Within LDA, Ni7 Pt1 [P-6m2] (+2.4% biaxial strain in the (0001) plane) is found to have a magnetic moment per atom of 0.6 μB per atom.

Al3 Co4 Ti2 [P-3m1] was studied in LDA, where its magnetic moment per atom equals 0.0 μB per atom.

Within TPSS, FeIr4Si2 [R-3m] is found to have a magnetic moment per atom of 0.6 μB per atom.

Within HSE06, ordered Ta0.5Nb0.5Co3 [Pmm2] is found to have a magnetic moment per atom of 1.0 μB per atom.

F8 In1 Li2 Ni1 [Cmmm] (at 3 GPa) was studied in HSE06, where its magnetic moment per atom equals 0.1 μB per atom.

Co1 Ni7 [R-3m] (on the lattice of Mn7Co) was studied in HSE06 (remark: doubtful: the cell isn't fully relaxed), where its magnetic moment per atom equals 1.3 μB per atom.

Tl4RuO4 [C2/m] was studied in r2SCAN, where its magnetic moment per atom equals 0.2 μB per atom.

Within PBEsol, Co1 Ga1 U1 [P-62m] (+1.6% biaxial strain in the (0001) plane) is found to have a magnetic moment per atom of 0.4 μB per atom. When unstrained Co1 Ga1 U1 (P-62m) is measured, the saturation moment per atom is 0.1867 μB (1.8 K, spontaneous magnetisation along c).

Co1 Cu1 Rh1 Ti1 [Pmmm] was studied in BLYP, where its magnetic moment per atom equals 0.1 μB per atom.

Ge2 Ni2 U1 [I4/mmm] (+3% biaxial strain in the (100) plane, other dimensions held) was studied in PBEsol, where its magnetic moment per atom equals 0.0 μB per atom.

Cu1 Ga1 Mn2 N1 [P4/mmm] was studied in r2SCAN (remark: not the ground state), where its magnetic moment per atom equals 1.3 μB per atom.

Fe6 Ga1 Tl1 [P4/mmm] was studied in HSE06, where its magnetic moment per atom equals 2.1 μB per atom.

Within PBEsol+U, Cd1 Mn1 Se2 [R3m] (remark: not the ground state) is found to have a magnetic moment per atom of 1.2 μB per atom.

Cr1 Mn1 Pt6 [P4/mmm] was studied in PBEsol+SOC, where its magnetic moment per atom equals 0.8 μB per atom.

Within vdW-DF2, Co8 In3 Mn4 Zn1 [Pm-3m] (+1% biaxial strain in the (110) plane) is found to have a magnetic moment per atom of 1.0 μB per atom.

V2SnPt2Te10 [Cm] was studied in BEEF-vdW, where its magnetic moment per atom equals 0.2 μB per atom.

Within PBEsol, C1 Gd2 [R-3m] is found to have a magnetic moment per atom of 5.1 μB per atom. In experiments on it, the saturation moment per atom is 5.2 μB (anti-CdCl2-type layered rhombohedral, single crystal, 2 K, vibrating sample magnetometry).

ordered MnGa0.25Al0.75 [Pmmm] (spins ferromagnetic) was studied in r2SCAN+rVV10, where its magnetic moment per atom equals 1.4 μB per atom.

C12H12Br2Cl2CuN2 [P-1] (+3% biaxial strain in the (001) plane) was studied in N12-SX, where its magnetic moment per atom equals 0.0 μB per atom.

Fe1 Ni1 Pd2 [P4/mmm] (+2% biaxial strain in the (001) plane) was studied in PBEsol, where its magnetic moment per atom equals 1.1 μB per atom.

Co1 F6 Ir1 [P-3] was studied in PBEsol, where its magnetic moment per atom equals 0.3 μB per atom.

Co3 Fe3 Mn1 [Fmm2] (+2.4% uniaxial strain along [010]) was studied in HSE06, where its magnetic moment per atom equals 2.6 μB per atom.

Within SCAN+rVV10, H6 Hg1 Mn1 [C2/m] is found to have a magnetic moment per atom of 0.4 μB per atom.

Al4 V1 [Im-3m] was studied in r2SCAN+SOC, where its magnetic moment per atom equals 0.2 μB per atom.